cubic barium difluoride by GGA-PBE => theoretical band gap E_g 6.65 eV [observed: band gap 10.6 eV]
C in Fd-3m, +3% biaxial strain in the (110) plane by GGA-PBE => calculated density 3.315 g cm⁻³, mean nearest-neighbor separation 1.558 Å, shortest C nearest-neighbour distance 1.558 Å, maximum first-shell C–neighbour separation r_max 1.592 Å, ε_⊥ (normal to the (110) plane) -0.322 % [observed: unstrained C (diamond, Fd-3m): density 3.5 g/cm³ (CVD)]
hexagonal Ga2 Hf6 Re1 in P-62m by PET-OMat-S (machine-learned potential) => B_0 114 GPa
C11b tungsten silicide, uniaxially strained by -2% along [100] by MACE-MPA-0 (machine-learned potential) (remark: without LO-TO splitting) => top zone-centre optical mode 412 cm-1 [observed: WSi2 (I4/mmm): highest zone-centre phonon 450 cm⁻¹ (film, Raman scattering)]